Simulation summary

1. YRh3B (space group R-3m), Hf substituting for Y, 1 in 7: PBEsol lattice parameter a 5.854 Å, cell parameter along the c axis 7.166 Å, average distance from the dopant site to its 12 nearest neighbors 2.856 Å, relative variation of the volume per atom -0.752 %
2. wurtzite gallium monoarsenide (space group P6₃mc): r2SCAN lattice parameter a 3.993 Å, cell parameter along the c axis 6.589 Å, density 5.279 g/cm³, mean nearest-neighbor separation 2.451 Å, shortest interatomic distance d_min 2.451 Å; vs experiment: a = 3.989, c = 6.564 Å (powder); GaAs (phase not stated): density 5.34 g/cm³ (single crystal, 4 K)
3. SnSe2, sheet: PBE lattice parameter a 3.869 Å, mean nearest-neighbor separation 2.746 Å, thickness t measured between outermost atomic centres 3.192 Å, mean Se–neighbor distance (3 nearest neighbors) 2.746 Å
4. delafossite copper indium oxide, Sn(In) defect, 1 in 7: PBEsol lattice parameter a 3.316 Å, cell parameter along the c axis 17.34 Å, average distance from the dopant site to its 6 nearest neighbors 2.118 Å, relative variation of the volume per atom 0.944 %
5. Pt₃SSe₅ (space group P3m1), Sb(Se) defect (site 3 of 5), 20% Sb: rev-vdW-DF2 lattice parameter a 3.797 Å, average distance from the dopant site to its 3 nearest neighbors 2.629 Å, relative variation of the volume per atom 1.540 %
6. Hf₂SSe₃ (space group P3̄m1), Bi(S) defect, 1 in 6: r²SCAN+D3(BJ) lattice parameter a 7.418 Å, cell parameter along the c axis 6.253 Å, average distance from the dopant site to its 3 nearest neighbors 3.007 Å, relative variation of the volume per atom 1.672 %
7. MnP-type nickel monogermanide: PBE lattice parameter a 5.407 Å, cell parameter along the b axis 3.477 Å, cell parameter along the c axis 5.828 Å, density 7.962 g/cm³, mean nearest-neighbor separation 2.353 Å, shortest interatomic distance d_min 2.353 Å; vs experiment: a = 5.4, b = 3.45, c = 5.85 Å (powder, X-ray diffraction, on the paper's own axes)
8. NaLiCr₂F₈ (space group Immm): PBEsol lattice parameter a 6.054 Å, cell parameter along the b axis 6.562 Å, cell parameter along the c axis 7.149 Å
9. B2 PtAl (space group Pm3̄m): PBEsol lattice parameter a 3.057 Å, density 12.90 g/cm³, mean nearest-neighbor separation 2.648 Å, shortest interatomic distance d_min 2.648 Å; vs experiment: PtAl (P213): density 12.8 g/cm³ (X-ray)
10. CdZn₃S₄ (space group P4̄3m), Ga(Zn) defect, 1 in 12: PBE lattice parameter a 5.586 Å, average distance from the dopant site to its 4 nearest neighbors 2.429 Å, relative variation of the volume per atom 1.570 %
11. HfTi₂Fe (space group P4/mmm): LDA lattice parameter a 2.956 Å, cell parameter along the c axis 6.865 Å, density 9.140 g/cm³, mean nearest-neighbor separation 2.618 Å, shortest interatomic distance d_min 2.522 Å
12. TiNbW2S4Se4 (space group P-6m2), Sb substituting for Se (site 1 of 2), 25% Sb: PBE+D3(BJ) lattice parameter a 3.268 Å, cell parameter along the c axis 24.95 Å, average distance from the dopant site to its 3 nearest neighbors 2.905 Å, relative variation of the volume per atom 0.552 %